1. Hf2Ge (space group I4/mcm, No. 140): DFT (r2SCAN) a 6.595 Å, cell parameter along the c axis 5.268 Å [measured: a = 6.596, c = 5.291 Å (polycrystal, X-ray powder diffraction)]
2. Ruddlesden-Popper FeSr2O4: DFT (PBE) a 3.868 Å, cell parameter along the c axis 12.44 Å, crystallographic density Dx 5.266 g/cc, average distance from each atom to its closest neighbor 2.102 Å, minimum atomic pair distance r_min 1.934 Å [measured: a = 3.846, c = 12.374 Å (1.8 K, neutron powder diffraction)]
3. ordered Ge0.25Si0.75 (space group P-4m2, No. 115), point defect In_Ge, 1 in 8: DFT (PBEsol) a 3.901 Å, cell parameter along the c axis 5.528 Å, mean dopant–neighbour distance over the 4 closest atoms 2.523 Å, change in cell volume per atom 1.314 %
4. HfWTi2O8 (space group Pm), Ta substituting for Ti (site 1 of 2), 1 in 8: DFT (PBEsol) a 6.418 Å, b 3.967 Å, cell parameter along the c axis 8.209 Å, mean dopant–neighbour distance over the 5 closest atoms 1.939 Å, change in cell volume per atom 0.698 %